PBEsol+DMFT gives Mn5AlSi4 (P4/mmm) a calculated band gap of 0.00 eV.

hybrid DFT (HSE06) predicts that rutile SnO2 (P42/mnm) has a calculated smallest direct gap of 2.905 eV and an energy relative to the Fd-3m structure of -244.4 meV/atom. Experimentally, SnO2 (P42/mnm) has a band gap of 3.6 eV (bulk).

hybrid DFT (HSE06) predicts that ordered TlCd₀.₅Zn₀.₅F₃ (Fm3̄m) has a mean electron mass of 0.56 m_e.

DFT-PBEsol predicts that La8In6AlTl (Fmm2) has a density of 6.741 g/cm³, a mean distance to the nearest neighbour of 3.093 Å, a lattice constant a of 8.981 Å, a lattice constant b of 9.398 Å, a lattice constant c of 23.72 Å and a mean distance from the In site to its 2 nearest neighbours of 2.888 Å.

PET-OMAD-S (machine-learned potential) predicts that Mg2PbZnTe4 (Cm) has a bulk modulus of 25 GPa.

PET-OMat-S (machine-learned potential) predicts that MgAg₂TiSe₄ (I4̄) has a shear modulus (Hill average) of 10.94 GPa, a Young's modulus (Hill average) of 30.47 GPa, an elastic constant C11 of 58.06 GPa, an elastic constant C12 of 42.28 GPa, an elastic constant C13 of 41.79 GPa and an elastic constant C33 of 55.54 GPa.

PET-OMAD-S (machine-learned potential) gives AgAlZrSe₄ (I4̄) an elastic constant C44 of 12.67 GPa, a Poisson's ratio (Hill average) of 0.335, a longitudinal speed of sound in a polycrystal of 2.759 km/s, a transverse speed of sound in a polycrystal of 1.375 km/s and an elastic Debye temperature of 153.5 K.

DFT (r2SCAN) predicts that Mn4Cu3Al (Immm) (at 6 GPa) has a longest distance from Mn to its first shell of neighbours of 2.828 Å and a change in volume of -2.715 %.

DFT (r2SCAN) gives Rb₂AgBiBr₆ (Fm3̄m) (uniaxial strain ε = -1% along [111]) a volume of 35.8 Å³/atom.

DFT-PBEsol gives a nanosheet of ordered Sn₀.₅Si₀.₅SSe a mean distance to the nearest neighbour of 2.417 Å, a height between the outermost atoms of 3.025 Å, a lattice constant a of 3.564 Å, a lattice constant b of 6.154 Å and a mean distance from the Si site to its 6 nearest neighbours of 2.438 Å.

DFT-PBEsol gives ordered BaMg₀.₅Hg₀.₅O₂ (P2/m) (remark: doubtful) a mean electron mass of 1.16 m_e.

DFT (r2SCAN) gives Pt₅Al (Cmmm) a volume of 14.9 Å³/atom.

hybrid DFT (HSE06) predicts that Cs₂TeAt₆ (I4/mmm) has a density of 6.050 g/cm³, a mean distance to the nearest neighbour of 3.317 Å, a lattice constant a of 8.623 Å, a lattice constant c of 12.21 Å and a mean distance from the Cs site to its 8 nearest neighbours of 4.312 Å.

DFT-PBEsol gives Mg₂Hg₂BeZn₃S₈ (Pm) a hole mass (harmonic mean over directions) of 0.490 m_e and a median energy of the optical transitions of 5.792 eV.

rMGGAC gives In2SbAl2P5 (I-4m2) (on the lattice of In2GaAl2P5) a density of states within about 0.2 eV of the Fermi level of 0.215 states/eV per atom.

DFT (r2SCAN) gives Ruddlesden-Popper barium orthostannate a volume of 16.5 Å³/atom. When it is measured, the volume is 16.17 Å³/atom (diffraction).

DFT (r2SCAN) gives NbTaCr2C4 (R-3m) (remark: doubtful) a volume of 10.2 Å³/atom.

DFT (r2SCAN) predicts that Sn5CdTe6 (C2/m) (+2% uniaxial strain along [010]) has an energy relative to the unstrained cell of 1.905 meV/atom and a uniaxial stress, positive in tension of 0.996 GPa.

PBEsol+SOC gives Ti₃MoSi₄ (Pmmm) a calculated band gap of 0.00 eV.

SOGGA11 predicts that yttrium monocarbide (F4̄3m) has an energy of formation of 0.32 eV/atom.

r²SCAN+D3(BJ) gives Cd₃Bi₂S₂Cl₈ (C2/m) a mean distance from the Cd site to its 2 nearest neighbours of 2.433 Å.

DFT (r2SCAN) predicts that Ru₂As₃Bi (Pm) has a mean distance from the Bi site to its 4 nearest neighbours of 2.699 Å.

TPSS predicts that SrTiB₄ (P6/mmm) has a density of states within about 0.2 eV of the Fermi level of 0.343 states/eV per atom.

PBEsol+DMFT predicts that Mo₂V₂C₃ (R3m) (under 8 GPa) has a largest lasting moment of a d shell in the paramagnet of 0.181 μB, a largest instantaneous moment of a d shell of 1.751 μB and a mass enhancement of the quasiparticles of 1.171.